DFT results

Within PBEsol, tetragonal Ga3Co2Mn (P4/mmm, tetragonal) (ε_biax = -2.4% in the (110) plane) is found to have a calculated band gap of 0.00 eV.
Within PBEsol, tetragonal ordered W0.125Mo0.875 (I4/mmm, tetragonal) is found to have a volume of 15.4 Å3/atom.
monoclinic GaInCdSe2Te2 (C2, monoclinic) was studied in r2SCAN+D3(BJ), where its directionally averaged hole effective mass (harmonic mean) equals 0.281 m_e and its ω_max(Γ) of the simulation cell equals 239.8 cm⁻¹.
monoclinic strontium metavanadate (C2/m, monoclinic) (at 6 GPa) was studied in DD-r2SCANH, where its calculated lowest direct bandgap equals 4.666 eV.
Within r2SCAN, Cd6ZnTe7 (R3m) is found to have an E_f of -0.56 eV/atom.
tetragonal ordered Mg0.75Zn0.25O (P4/mmm, tetragonal) was studied in SevenNet-l3i5 (machine-learned potential), where its volume equals 9.8 Å3/atom.
monoclinic Si4Se5SO2 (C2, monoclinic) was studied in DD-r2SCANH, where its calculated band gap equals 4.23 eV.
hexagonal tellurium trioxide (P6_322, hexagonal) was studied in r2SCAN, where its volume equals 10.9 Å3/atom. In the lab, TeO3 (R-3c) shows a volume of 11.27 Å³/atom (diffraction).
SnPt3Ge2 (P6/mmm) was studied in r2SCAN, where its wavenumber of the lowest-lying optical phonon at the Brillouin zone centre (negative if imaginary) equals -31.55 cm⁻¹.
Within rev-vdW-DF2, trigonal In3PSb2 (P3m1, trigonal) is found to have a volume of 32.4 Å3/atom.
Within revPBE0, tetragonal magnesium boron nitride (P4/mmm, tetragonal) (ε_biax = +2% in the (001) plane) is found to have a calculated lowest direct bandgap of 2.054 eV.
tetragonal ZnAg2Br4 (I-4, tetragonal) was studied in SevenNet-l3i5 (machine-learned potential), where its E_f equals -0.68 eV/atom.
Within r2SCAN+SOC, tetragonal Sn2Pt5 (P4/mmm, tetragonal) is found to have an E_f of -0.33 eV/atom.
In4NP2As (Cm) was studied in HSE06, where its E_f equals -0.12 eV/atom.
Within PET-OMat-S (machine-learned potential), rhombohedral Ga4In3P6As (R3m, rhombohedral) is found to have a volume of 23.6 Å3/atom.
Within PBEsol, monoclinic ScSbSe3 (P2_1/m, monoclinic) is found to have a volume of 26.5 Å3/atom.